HSE predicts that Au2Tl2I3Br5 (P1) (+1.5% biaxial strain in the (001) plane) has a calculated bandgap of 1.09 eV.
GGA-PBEsol gives BeCdSi2P4 (I-4) a calculated bandgap of 1.22 eV.
BEEF-vdW predicts that SnGe7Si4 (P1) (+1.6% biaxial strain parallel to (001)) (remark: doubtful: the gap is so narrow that the bands may be crossed or inverted) has a calculated bandgap of 0.03 eV.
GW (G0W0@r2SCAN) predicts that CaCu2SiS4 (I-42m) has a calculated bandgap of 2.71 eV.
When V2CGe (MAX phase, P63/mmc) is measured, the band gap is 0 eV (a metal, no gap). GGA-PBEsol predicts that V2CGe (R-3m) has a calculated bandgap of 0.00 eV.
rev-vdW-DF2 gives BaGaAlS4 (P4/nbm) a calculated bandgap of 2.53 eV.
HSE gives ordered Pb2Si0.5Ge2.5 (Cm) (in the unit cell of Sn4SiGe5) a calculated bandgap of 0.00 eV.
HSE predicts that ZrMo2CN2 (I4mm) has a calculated bandgap of 0.00 eV.
B3PW91 gives B2Al4P5As (P3m1) a calculated bandgap of 1.86 eV.
r2SCAN-L gives TiAlC2 (P4/mmm) a calculated bandgap of 0.00 eV.
r²SCAN predicts that Y2Pt3NiAl2 (P3m1) has a calculated bandgap of 0.00 eV.
HSE predicts that CsKCd2As2 (P-3m1) has a calculated bandgap of 0.49 eV.
SOGGA11 gives CaMo2O4 (I4_1/amd) (+1.2% uniaxial deformation along [100]) a calculated bandgap of 0.00 eV.
LDA (VWN) predicts that SnBi4S7 (P-3m1) has a calculated bandgap of 0.51 eV.
In the lab, LaAl (Cmcm) shows a band gap of 0 eV (a metal, no gap). LDA predicts that LaAl (P6_3/mmc) has a calculated bandgap of 0.00 eV.
mTASK gives Pb3SnSTe3 (R3m) a calculated bandgap of 1.17 eV.
B3PW91 predicts that Al3NP2 (P3m1) (-1% biaxial strain in the (0001) plane) has a calculated bandgap of 1.28 eV.
When SrHfO3 (cubic perovskite, Pm-3m) is measured, the band gap is 6.1 eV. DD-RSH-CAM gives strontium hafnate (R-3c) a calculated bandgap of 6.90 eV.
r²SCAN predicts that Mo3Al5 (Cmmm) (on the lattice of Ta3Al5) has a calculated bandgap of 0.00 eV.
AM05 predicts that hexagonal MnCoGe (P6_3/mmc) (+2.4% biaxial strain parallel to (10-10)) has a calculated bandgap of 0.00 eV.
MVS predicts that scandium(III) telluride (R-3c) has a calculated bandgap of 0.87 eV.
AM05 gives gallium vanadate (Cmcm) a calculated bandgap of 3.03 eV.
HSE gives GeSi5C2 (Pmm2) (remark: doubtful) a calculated bandgap of 0.21 eV.
r2SCANh gives HfZrS4 (P2/m) (-2.4% biaxial strain in the (001) plane) a calculated bandgap of 1.47 eV.